compound & space group & method & volume at 300 K with vibrations by PBEsol [Å³ per atom] & experimental value \\
\hline
anatase TiO$_2$ & I4$_1$/amd, no. 141 & PBEsol, at 300 K with vibrations & 11.42 & volume = 11.35 Å³/atom (298 K, diffraction) \\
sulvanite-type Cu$_3$TaS$_4$ & P-43m, no. 215 & PBEsol, at 300 K with vibrations & 20.31 & - \\
SrRu2P2 & I4/mmm & PBEsol, at 300 K with vibrations & 17.93 & - \\
Ti$_2$CN & R-3m, no. 166 & PBEsol, at 300 K with vibrations & 9.69 & - \\
SmThB$_4$C$_4$ & P4/m, no. 83 & PBEsol, at 300 K with vibrations & 10.78 & - \\
Ni$_2$Ga$_3$ & P-3m1, no. 164 & PBEsol, at 300 K with vibrations & 13.68 & volume = 13.89 Å³/atom (diffraction) \\
Pr$_2$MgGe$_2$ & P4/mbm, no. 127 & PBEsol, at 300 K with vibrations & 24.49 & volume = 24.42 Å³/atom (diffraction) \\
LuRhPdGe$_2$ & I-4m2, no. 119 & PBEsol, at 300 K with vibrations & 17.21 & - \\
InSnP & P3m1, no. 156 & PBEsol, at 300 K with vibrations & 28.66 & - \\
Ho$_2$AlGe$_2$ & Immm, no. 71 & PBEsol, at 300 K with vibrations & 20.65 & - \\
Hf$_3$AlN & Cmcm, no. 63 & PBEsol, at 300 K with vibrations & 16.48 & - \\
YThSbP & R3m, no. 160 & PBEsol, at 300 K with vibrations & 26.58 & - \\
Yb$_2$TlGe$_2$ & P4/mbm, no. 127 & PBEsol, at 300 K with vibrations & 23.16 & - \\
Ti$_5$Si$_3$C & P6$_3$/mcm, no. 193 & PBEsol, at 300 K with vibrations & 13.62 & - \\
Mg$_2$Pd$_6$B & Fm-3m, no. 225 & PBEsol, at 300 K with vibrations & 14.44 & - \\
ordered Hf$_{0.5}$Ti$_{0.5}$C & R-3m, no. 166 & PBEsol, at 300 K with vibrations & 11.18 & - \\